First-principles data

Compound  Space group  System  Method  Remark  Result  measured
SrMgSn  Pnma  (010) surface, 7.3 Å film  r2SCAN+rVV10  doubtful: it includes the strain energy of another functional's geometry  surface energy 0.94 J/m2  -
NaAsS2  Cc, no. 9  -  MN12-SX  -  calculated widest gap near the Fermi level 2.366 eV; calculated gap between filled and empty levels 2.366 eV  NaAsS2 (P21/c): band gap = 2.23 eV
Au5Cu4(001) surface  I4/mmm, no. 139  7.3 Å thin film  HSE06 hybrid DFT  doubtful: it includes the strain energy of another functional's geometry  surface energy 1.12 J/m2  -
ScO  R-3m  (11-20) surface, 9.8 Å film  HISS  -  calculated band gap 0.00 eV  -
A15 V3Pd  Pm-3n, no. 223  Ti on the Pd site, 1-in-8 replacement  HSE06 hybrid DFT  -  substitution energy -0.03 eV  -
Mn2Fe5Co(11-20) surface  R3m, no. 160  6.0 Å thin film  DFT (PBEsol)  doubtful  surface energy 3.27 J/m2  -
NiSnSb2(11-20) surface  P3m1, no. 156  6.1 Å thin film  BLYP  -  density of states within about 0.2 eV of the Fermi level 0.921 states/eV per atom  -
InBiSe2(11-20) surface  R3m, no. 160  4.2 Å thin film  HLE17  -  electron affinity 3.83 eV  -
discandium carbide (Sc2C)  P-3m1, no. 164  (11-20) facet, 9.9 Å thin film  HSE06 hybrid DFT  -  work function 3.00 eV  -
Pb4Si4Ge5C3  Imm2  -  r2SCAN meta-GGA  -  density 6.507 g/cm³; mean distance to the nearest neighbour 2.130 Å; lattice constant a 7.142 Å; lattice constant b 8.277 Å; lattice constant c 11.57 Å; mean distance from Ge to its 4 nearest neighbours 2.463 Å  -
Ba4Na4SeS3F4  I4mm  -  PET-MAD-S 1.6 (machine-learned potential)  -  bulk modulus 42 GPa  -
In5P4Sb(010) surface  Cm, no. 8  8.5 Å thin film  SevenNet-0 (machine-learned potential)  -  surface energy 0.43 J/m2  -